Simulation summary

Within HSE06@PBE, WMoS2Se2 (Pm) (biaxially strained by -1.5% in the (001) plane) is found to have a calculated band-gap energy of 1.24 eV. As measured, WMoS2Se2 (alloy, P63/mmc) has an optical gap of 1.74 eV (nanostructure, UV-Vis absorbance).
LiNbO3 (C2/m) (+1.6% uniaxial strain along [010]) was studied in GGA-PBEsol (remark: doubtful), where its average electron effective mass equals 3.54 m0.
Ti3Co2Al2 (C2/m) (biaxially strained by +1.5% in the (001) plane) was studied in GGA-PBEsol, where its V/N equals 13.9 Å^3/atom.
pyrite-type ZnS2 was studied in GGA-PBE, where its Voigt–Reuss–Hill shear modulus equals 33.61 GPa, its isotropic Young's modulus in the Voigt–Reuss–Hill (VRH) scheme equals 86.96 GPa, its elastic modulus C11 equals 98.65 GPa, its elastic modulus C12 equals 56.14 GPa and its elastic modulus C44 equals 45.69 GPa.
Ru3Cu2NiAl6 (Cmmm) (-2.4% uniaxial strain parallel to [010]) was studied in r²SCAN, where its V/N equals 12.8 Å^3/atom.
Within GGA-PBEsol, Sn2GeSiO8 (I-4) (biaxially strained by -0.8% in the (110) plane) is found to have a c-axis lattice parameter of 10.61 Å, a theoretical density of 6.447 g/cc, an avg. NN distance rNN of 1.784 Å, a shortest bond length from Sn to its first coordination sphere of 2.060 Å, a longest Sn–neighbour distance in the first coordination sphere of 2.248 Å and an out-of-plane strain normal to (110) of 0.800 %.
Hf2TiS3Se3 (P3m1) (+2.4% biaxial strain in the (0001) plane) was studied in GW (G₀W₀@PBE), where its calculated minimum direct band gap equals 1.131 eV.
Within GGA-PBEsol, In2GeSnO7 (Cm) is found to have a directionally averaged hole effective mass (harmonic mean) of 2.140 m0.
Within GGA-PBEsol, a sheet of SnPt2S2Te3Se (remark: doubtful) is found to have a VBM depth below vacuum of 5.35 eV.
Within PET-OMAD-S (machine-learned potential), TiO2 (P3_221) (biaxially strained by -1.6% in the (0001) plane) is found to have a V/N of 19.4 Å^3/atom. Experimentally, unstrained TiO2 (P42/mnm) has a volume of 10.39 Å³/atom (300 K, diffraction).
BaCaTi2O6 (Fm-3m) was studied in GGA-PBEsol, where its theoretical density equals 5.087 g/cc, its avg. NN distance rNN equals 2.123 Å, its unit-cell parameter a equals 7.841 Å and its Ca-site bond length averaged over the 12 nearest neighbours equals 2.772 Å.
Within r2SCAN+D3(BJ), ordered In0.5Ga0.5Se (R3m) (+3% uniaxial strain parallel to [1-100]) is found to have a min. optical phonon freq. at Γ (imag. as negative) of 50.36 1/cm.
SnSiO4 (P-3m1) was studied in GGA-PBE, where its ΔHf equals -1.80 eV atom⁻¹.
4H-ZnS (P63mc) (started as P63mc (form 1)) was studied in r²SCAN (remark: doubtful: it includes the strain energy of another functional's geometry), where its ΔHf equals -0.98 eV atom⁻¹. In the lab, ZnS (β, F-43m) shows a formation enthalpy of -203 kJ/mol.
Within GGA-PBE, double perovskite ScPb2SbO6 is found to have an average electron effective mass of 0.30 m0.
Bi2RuAlO6 (R-3) was studied in GGA-PBEsol, where its V/N equals 11.5 Å^3/atom.